Computed values

AsP (space group P3m1, trigonal) by HSE06 -> theoretical lowest direct bandgap 1.95 eV [lab value: AsP (alloy, Cmce): band gap 0.23 eV (FTIR absorption)]
CuCo2AuO4 (space group P-6m2), temperature: 300, mass of: Cu, mass: 197.0 by Boltzmann equation in r²SCAN+U, with Cu's mass set to 197 -> coherence fraction κC/κL at room temperature (r2SCAN+U, BTE, one element's mass changed) 0.11 %, 4ph share of the total scattering rate of heat-carrying phonons at room temperature (r2SCAN+U phonon BTE, mass substitution on one element) 8.1 %, phonon mean free path at 50% cumulative lattice thermal conductivity at room temperature (BTE, r2SCAN+U, one element's mass changed) 103.6 nm, a-axis lattice thermal conductivity at room temperature (BTE, r2SCAN+U, atomic mass of one element modified) 86.04 W m-1 K-1, r2SCAN+U phonon thermal conductivity in the b direction at room temperature from the Boltzmann transport equation with one element's atomic mass changed 86.04 W m-1 K-1, c-axis lattice thermal conductivity at room temperature from the Boltzmann transport equation in r2SCAN+U with the atomic mass of one element modified 44.95 W m-1 K-1
Zr2Nb6In (space group I4/mmm, tetragonal) by r2SCAN -> D_calc 8.07 g/cc, energy relative to competing phases 36 meV per atom, E_coh 5.90 eV per atom, DOS at the Fermi level 1.20 per eV per atom
ScCuSn (space group F-43m, cubic), (3 3 1) surface by r2SCAN -> surface energy 1.65 J m-2